Computed values

1. Zn3MgS2Se2 in R3m, No. 160, +0.5% strain applied along the [0001] axis: r2SCAN+D3(BJ) volume 21.6 Å³ per atom
2. TlYGeI6 in P312, No. 149: PBEsol volume 41.3 Å³ per atom
3. chalcopyrite silver thioaluminate in I-42d, No. 122: WC volume 20.8 Å³ per atom; vs observed: volume 20.80 Å³/atom (diffraction)
4. Hg3SeTe2 in I-4m2, -1.5% uniaxial strain along [100]: BEEF-vdW volume 36.0 Å³ per atom